Calculated properties

* InGa₃As₂Sb₂ in No. 160: DFT (PBE) lattice parameter a 4.315 angstrom, lattice constant c 42.26 angstrom
* Ta₃Ga₂ in No. 127, (100) surface, 3.4 Å film: DFT (PBEsol) specific surface energy 2.74 J/m^2
* Ba₂PtAuAs₂ in No. 187, neutral missing Au atom (v_{Au}), 24-atom cell, from the pure elements: PW91 (remark: doubtful: it includes the strain energy of another functional's geometry) ΔE_f 1.04 eV
* CoCuAs4 in P-1, (110) surface, 8.7 Å film: DFT (PBE) electron work function 4.90 eV
* ordered In₀.₅Ga₀.₅P in No. 31, Fe on the Ga site (Fe_{Ga}), 1 in 8: r2SCAN meta-GGA calculated max. energy gap near E_F 0.512 eV, calculated ε(lowest unoccupied) − ε(highest occupied) 0.512 eV [measured: undoped In0.5Ga0.5P (alloy, F-43m): band gap = 1.9 eV (295 K)]
* Ga₂CS in No. 160, (112̄0) surface, 5.3 Å film: PET-OMAD-S (machine-learned potential) specific surface energy 1.15 J/m^2
* LaCu₂Sn₂ in No. 129, (100) surface, 6.8 Å film: PET-OMAD-S (machine-learned potential) specific surface energy 0.89 J/m^2
* In₄Te₂SeS in No. 8: DFT-LDA (remark: doubtful: the gap is so narrow that the bands may be crossed or inverted) calculated E_g^dir 0.178 eV
* CoPtSi₂ in No. 4, (001) surface, 14.4 Å film: DFT (PBE) average DOS within approximately ±0.2 eV of the Fermi level 0.358 states/eV per atom
* CuBiOTe in P4/nmm, (100) surface, 6.1 Å film: r2SCAN meta-GGA (remark: doubtful) average DOS within approximately ±0.2 eV of the Fermi level 0.149 states/eV per atom
* HfNbCrN₃ in No. 156, (112̄0) surface, 9.5 Å film: DFT (PBE) (remark: doubtful) mean distance to the closest neighbouring atom 2.024 angstrom, vertical distance between the film's topmost and bottommost nuclei 7.953 angstrom, min. internuclear distance 1.826 angstrom
* ordered Hf₀.₅Zr₀.₅Si in No. 14: DFT (PBE) (remark: doubtful: it includes the strain energy of another functional's geometry) ΔH_f -0.89 eV/atom
* InGaAlN₃ in No. 156: HSE06@PBE calculated max. energy gap near E_F 1.786 eV, calculated ε(lowest unoccupied) − ε(highest occupied) 1.786 eV
* hcp Ru, Co substitutional (Co_{Ru}), 6.25% Co: revPBE average DOS within approximately ±0.4 eV of the Fermi level 0.927 states/eV per atom
* SnGePI in No. 31: rev-vdW-DF2 electron band mass 0.26 m_0
* Ga₂NAs in No. 156, (112̄0) surface, 7.1 Å film: optB86b-vdW EA 4.50 eV